Task: estimate the r2SCAN result for NaIH₆ (R-3m).
Answer: mean atomic volume 19 Å3/atom

Task: estimate the HSE06+BSE result for C₅P₄ (R3c).
Answer: binding energy of the first direct exciton 0.991 eV and lowest bright exciton energy 2.798 eV

Q: What does r2SCAN+D3(BJ) give for InS (Fmm2)?
A: The computed band gap Eg is 1.3 eV.
In experiments on InS (orthorhombic, Pnnm), the band gap is 2.07 eV (4.2 K).

Q: What does HSE06 give for CsRbKNaS₂ (Pmm2)?
A: The computed band gap Eg is 3.2 eV.

Q: What does r2SCAN+SOC give for L21 MnFe₂Si (under uniaxial strain of -1.5% in the [001] direction)?
A: The magnetization M is 0.8 Bohr magnetons per atom.
Experiment gives unstrained MnFe2Si (Fm-3m) a saturation moment per atom of 0.575 μB (saturation magnetization).

Task: estimate the MACE-MPA-0 (machine-learned potential) result for La5YAu4Zn2 (I4mm).
Answer: mean atomic volume 26 Å3/atom

Q: What does r2SCAN+D3(BJ)-ATM give for LaSc3O6 (R3)?
A: The lowest ω_opt(Γ) (< 0 if imaginary) is 115.3 cm⁻¹, the mean high-frequency relative permittivity is 4.488, the isotropically averaged refractive index n(λ → ∞) is 2.119 and the extraordinary minus ordinary refractive index is -0.079.

Q: What does PBEsol give for ZnIn₄P₄S (R3m)?
A: The hole conductivity effective mass (directional harmonic mean) is 0.158 m0.

Q: What does r2SCAN give for Cu3SbS4 (P-43m) (-1.2% uniaxial strain along [111])?
A: The average DOS within approximately ±0.2 eV of the Fermi level is 0.222 states/eV per atom, the strain energy is 0.820 meV atom⁻¹ and the axial stress under uniaxial loading (tensile positive) is -1.124 GPa.

Task: estimate the GFN1-xTB (tight binding) result for C3GeSi6 (R3m).
Answer: bulk modulus B0 118 GPa

Task: estimate the HSE06 result for BaCaZn₂Pb₂ (P-3m1).
Answer: average DOS within approximately ±0.2 eV of the Fermi level 0.148 states/eV per atom, shear modulus (VRH average) 25.80 GPa, E_VRH 62.23 GPa, elastic stiffness c11 89.28 GPa, elastic stiffness c12 21.52 GPa and elastic stiffness c13 21.90 GPa

Task: estimate the PBEsol result for Cu₆SnMoSe₄S₄ (Imm2).
Answer: shear modulus (VRH average) 23.11 GPa, E_VRH 61.56 GPa, Poisson's ratio (Voigt–Reuss–Hill average) 0.332, polycrystalline longitudinal elastic wave velocity vl 4.172 km s⁻¹ and transverse wave speed cT in a polycrystalline solid 2.093 km s⁻¹